First-principles data

formula	symmetry	system	method	volume [Å³/atom]	expt.
rhombohedral Ga6AlN6As	R3m, no. 160	at a pressure of 2 GPa	DFT-PBEsol	12.3	-
MnFe3Ni12	P4/mmm	+0.5% uniaxial strain along [110]	MEAM (force field)	11.3	-
monoclinic FePS4	C2/m, no. 12	-	rev-vdW-DF2	17.1	-
orthorhombic Cu4In4Se7S	Imm2, no. 44	-2.4% [010] uniaxial strain	SG4	23.4	-
monoclinic Al3BAs4	Cm, no. 8	-	AM05	20.5	-
Ga6Al2P5Sb3	R3m	-	PET-OMAD-S (machine-learned potential)	23.2	-
orthorhombic Ba3SrNi4O8	Imm2, no. 44	-1% [001] uniaxial strain	PET-OMat-S (machine-learned potential)	15.8	-
cubic Sr3SnS	Pm-3m, no. 221	-	optB86b-vdW	35.3	-
ScInSe2	P-3m1	-	DFT-r2SCAN	26.0	-
orthorhombic Ca2LaPt2PdGa3	Amm2, no. 38	at a pressure of 3 GPa	DFT-r2SCAN	19.8	-
tetragonal RuPb2	P4/mmm, no. 123	-	MACE-MPA-0 (machine-learned potential)	24.2	-
triclinic C9H5F3MoO3	P1, no. 1	at a pressure of 8 GPa	HSE06+D3(BJ)	9.1	C9H5F3MoO3 (P1) at ambient pressure: volume 12.06 Å³/atom (123 K, diffraction)
rhombohedral Na3Ag3As2	R-3m, no. 166	-	DFT-HSE06	23.8	-
tetragonal Li5PTe	P4/mmm, no. 123	-	DFT-PBEsol	16.7	-
tetragonal AuAlTe2	I-42d, no. 122	-	PBEsol+D3(BJ)	28.5	-
trigonal Nb2Sn2S7Se	P3m1, no. 156	-	r2SCAN+D3(BJ)	21.3	-
monoclinic Mg2BeHg9S6Te6	Cm, no. 8	-	DFT-PBEsol	28.3	-
monoclinic WNb3S7Te	Pm, no. 6	under biaxial strain of -2.4% in the (001) plane	rev-vdW-DF2	19.2	-
pyrite-type platinum pernitride	-	-	DFT-HSE06	9.1	-
L21 UNi2In	-	-	r2SCAN+rVV10	16.3	-
monoclinic Y2CoIr2Rh	C2/m, no. 12	-	MACE-MPA-0 (machine-learned potential)	17.6	-
cubic Sc3SnO	Pm-3m, no. 221	-	DFT-PBEsol	17.0	-
triclinic ordered Si0.5Ge0.5S2	P1, no. 1	-	DFT-PBEsol	22.5	-
tetragonal YPd5Al4	P4/mmm, no. 123	-1.5% [100] uniaxial strain	DFT-PBEsol	15.2	-
tetragonal Ru2CuNiAl4	P4mm, no. 99	-	TM	12.8	-
orthorhombic Sc3InGaN5	Imm2, no. 44	under biaxial strain of -1.5% in the (001) plane	DFT-PBEsol	10.9	-
orthorhombic PbSi5	Fmm2, no. 42	-2% [100] uniaxial strain	DFT-r2SCAN	23.9	-
monoclinic LuAu3As2	C2/m, no. 12	at a pressure of 7.5 GPa	DFT-PBEsol	18.3	-
orthorhombic Al2InAs3	Cmc2_1, no. 36	-1.5% [001] uniaxial strain	DFT-HSE06	24.4	-
antiperovskite La3InN	-	-	SCAN	26.8	volume 26.96 Å³/atom (diffraction)
monoclinic NbTe2	C2/m	-	rev-vdW-DF2	26.2	volume 26.20 Å³/atom (diffraction)
cubic Mo3Cd	Pm-3n, no. 223	-	HISS	15.9	-